Computed values

Q: What does r2SCAN give for orthorhombic Tl2Au4S3 (Pmmn)?
A: The volume is 24.6 Å³/atom.
Experimentally, it has a volume of 23.30 Å³/atom (diffraction).

Q: What does r2SCAN+DMFT at 600 K with no U on the anions give for Ni2ScIn2SnO8 (C2/m) (double counting: following, bands: r2scan, kelvin: 600, wavelength: 5000)?
A: The paramagnet's gap in DMFT's optics is 0.0 eV, the reflectance at 5000 nm by DMFT is 91 %, the absorption coefficient at 5000 nm by DMFT is 23.6 per μm, the weight of the conductivity under 0.5 eV by DMFT, as a share of the bands' is 79 %, the solar absorptance of a flat surface by DMFT is 79 % and the daylight transmittance of a metal's 10 nm film by DMFT is 91 %.